Ca2NiN2 (I4/mmm): calculated and measured properties

Lattice constant a: expt.: 3.572 Å (powder XRD); 3.572 Å (297 K, diffraction) | calculated: r²SCAN 3.558 Å; HSE 3.563 Å
Lattice constant c: expt.: 12.194 Å (powder XRD) | calculated: HSE 12.17 Å; r²SCAN 12.07 Å
Volume: expt.: 15.56 Å³/atom (297 K, diffraction) | calculated: SevenNet-l3i5 (machine-learned potential) 15.66 Å³/atom; HSE 15.44 Å³/atom; PET-OMat-S (machine-learned potential) 15.5 Å³/atom; GGA-PBE 15.51 Å³/atom; r²SCAN 15.28 Å³/atom; r²SCAN+rVV10 15.14 Å³/atom; PBE0 15.43 Å³/atom